niobium arsenide [#109], -1.2% biaxial strain parallel to (100)
functional: DFT-r2SCAN
V/N: 17.4 Å3/atom
experiment: unstrained NbAs (I41md): volume 17.39 Å³/atom (diffraction)

LiAgAl2Te2Se2 [#5]
functional: DFT-PBEsol
V/N: 26.1 Å3/atom

AgIn2Ga [#8], at the lattice parameters of AgIn2Sn
functional: HISS
density of states N(E) averaged over approximately E_F ± 0.2 eV: 0.382 states/eV per atom
avg. Fermi velocity v_F: 10.16 10⁵ m/s

Ag2MgSiS3Se [#8]
functional: DFT-r2SCAN
computed lowest direct band-gap energy E_dir: 1.822 eV

Cs3Br2I [#164]
functional: DFT-PBEsol
directionally averaged hole effective mass (harmonic mean): 2.191 m0
G_Hill: 5.27 GPa
VRH Young's modulus: 13.73 GPa
elastic stiffness c11: 18.39 GPa
elastic stiffness c12: 6.64 GPa

ordered Mg0.5Cd0.5S0.5Se0.5 [#156], pressure: 1 GPa
functional: DFT-HSE06
computed lowest direct band-gap energy E_dir: 2.264 eV

cotunnite HfO2 [Pnma], -3% uniaxial strain along [010]
functional: DFT-r2SCAN
V/N: 9.8 Å3/atom
experiment: unstrained HfO2 (P21/c): volume 11.53 Å³/atom (diffraction)

KCdP [#187]
functional: DFT (LDA)
average electron effective mass: 0.06 m0

CdPb2I6 [#12]
functional: mBJ
average electron effective mass: 0.57 m0

LiNbRhTl [F-43m]
functional: DFT-HSE06
V/N: 15.8 Å3/atom

MgSiSe3 [#148]
functional: DFT-HSE06
V/N: 21.1 Å3/atom

Fe2CoNi3 [#10], at the lattice parameters of Fe2CoPt3
functional: PBEsol+SOC
computed energy band gap: 0.00 eV

MnFe2ZnN [#123]
functional: DFT-r2SCAN
V/N: 11.4 Å3/atom

Ti3TaN [#221]
functional: MACE-MPA-0 (machine-learned potential)
enthalpy of formation: -0.72 eV/atom

LaBiRuAlO6 [#146]
functional: HSE03
total magnetic moment per atom: 0.10 μB/atom

BeZn2Se2Te [#156]
functional: DFT-HSE06
computed lowest direct band-gap energy E_dir: 2.321 eV